- K6OTe2 (P-3m1): PBEsol (remark: without LO-TO splitting) highest zone-center phonon frequency 290 cm⁻¹
- Sc2Ru4BCSi2 (Amm2): r2SCAN (remark: without LO-TO splitting) highest zone-center phonon frequency 604 cm⁻¹
- ordered Mg0.8Zn0.2S0.8Se0.2 (R3m): MACE-MPA-0 (machine-learned potential) (remark: without LO-TO splitting) highest zone-center phonon frequency 392 cm⁻¹
- strontium hexafluoroplumbate (SrPbF6) (R-3): PBEsol (remark: without LO-TO splitting) highest zone-center phonon frequency 541 cm⁻¹
- RbCaSbI6 (P312), biaxially strained by +1.5% in the (0001) plane: r2SCAN (remark: without LO-TO splitting) highest zone-center phonon frequency 179 cm⁻¹
- Hf2RhAu3 (P4mm): PBEsol (remark: without LO-TO splitting) highest zone-center phonon frequency 170 cm⁻¹
- SrBi2O4 (R-3m): r²SCAN+D3(BJ) (remark: without LO-TO splitting) highest zone-center phonon frequency 697 cm⁻¹
- TaRh2 (Cmcm), biaxially strained by -3.6% in the (010) plane: SevenNet-l3i5 (machine-learned potential) (remark: without LO-TO splitting) highest zone-center phonon frequency 226 cm⁻¹
- IrAl4 (R-3m): PET-OMat-S (machine-learned potential) (remark: without LO-TO splitting) highest zone-center phonon frequency 389 cm⁻¹
- strontium peroxide (SrO2) (Cmcm), uniaxial strain ε = +1.5% along [001]: PBEsol (remark: without LO-TO splitting) highest zone-center phonon frequency 901 cm⁻¹ [experiment: unstrained SrO2 (I4/mmm): highest zone-centre phonon = 865 cm⁻¹ (powder, Raman)]
- Ga7P4As3 (R3m): r2SCAN (remark: without LO-TO splitting) highest zone-center phonon frequency 382 cm⁻¹
- VMnFeSn (F-43m), constrained to the TaMnFeSn lattice: optPBE-vdW (remark: doubtful: the cells may be in different spin or electronic states, so their differences needn't come from the stated change; without LO-TO splitting) highest zone-center phonon frequency 216 cm⁻¹
- LaTaPO (P4/nmm): HSE06 (remark: without LO-TO splitting) highest zone-center phonon frequency 463 cm⁻¹
- Rb2SeO2F4 (I4/m), constrained to the Rb2TeO2F4 lattice: r2SCAN (remark: without LO-TO splitting) highest zone-center phonon frequency 851 cm⁻¹
- ScNbC2 (R-3m): PBEsol (remark: without LO-TO splitting) highest zone-center phonon frequency 696 cm⁻¹
- CsNaPH (P3m1): PBEsol (remark: without LO-TO splitting) highest zone-center phonon frequency 2161 cm⁻¹
- Mn2CoGa (F-43m), biaxially strained by +2.4% in the (001) plane: r2SCAN (remark: without LO-TO splitting) highest zone-center phonon frequency 282 cm⁻¹
- Ca3AlO (Pm-3m), uniaxial strain ε = +1% along [110]: HSE06 (remark: doubtful: the k-mesh, or the interpolation on it, may be too coarse; without LO-TO splitting) highest zone-center phonon frequency 285 cm⁻¹
- NbZrTa2Ge2 (I4mm): PET-MAD-S 1.6 (machine-learned potential) (remark: without LO-TO splitting) highest zone-center phonon frequency 260 cm⁻¹
- YHfIr2 (P4/mmm): SevenNet-l3i5 (machine-learned potential) (remark: without LO-TO splitting) highest zone-center phonon frequency 176 cm⁻¹
- Ga3BNAs3 (Amm2): PBEsol (remark: without LO-TO splitting) highest zone-center phonon frequency 671 cm⁻¹
- NiSiP2 (P-4m2): LDA (remark: without LO-TO splitting) highest zone-center phonon frequency 537 cm⁻¹
- NaInTe2 (I4/mcm): PBEsol (remark: without LO-TO splitting) highest zone-center phonon frequency 188 cm⁻¹
- PdAuAgGa (I-4m2): PBEsol (remark: without LO-TO splitting) highest zone-center phonon frequency 187 cm⁻¹